Formula	Symmetry	System	lab value	Functional	Computed band gap [eV]
CuNiSr$_2$P$_2$	#38	-	-	HSE06	0.00
CuNiRhTi	#47	-	-	OFR2	0.00
wurtzite ZnTe	P63mc	-	ZnTe (P63mc): band gap 2.3 eV (nanostructure, micro-photoluminescence of single nanowires at room temperature)	WC	1.12
ordered PbS$_{0.25}$Se$_{0.5}$Te$_{0.25}$	#160	under an applied pressure of 1.5 GPa	-	HSE06	0.77
PbCaF$_4$	#123	-	-	rSCAN	4.80
RhGaLi$_2$O$_4$	#10	fixed Li$_2$InRhO$_4$ cell	-	HSE06	3.37
Li$_4$OBr$_2$	#139	-	-	LDA	4.40
ordered Ga$_{0.2}$Al$_{0.8}$As	#82	-	-	HSE06	2.11